Computed values

- NbPtSi2 [P4/nmm]: hybrid DFT (HSE06) atomic volume 15.1 Å3/atom
- Al2Ga2P2BiSb [Pmm2]: hybrid DFT (HSE06) atomic volume 25.1 Å3/atom
- Bi2Te3-type In2Te3: rVV10 atomic volume 32.2 Å3/atom; vs experiment: In2Te3 (F-43m): volume 35.18 Å³/atom (diffraction)
- Pt4S3Se5 [P3m1]: HSE06+D3(BJ) (remark: doubtful: it relaxed to a cell whose proportions differ from the given one's by over 8%) atomic volume 18.2 Å3/atom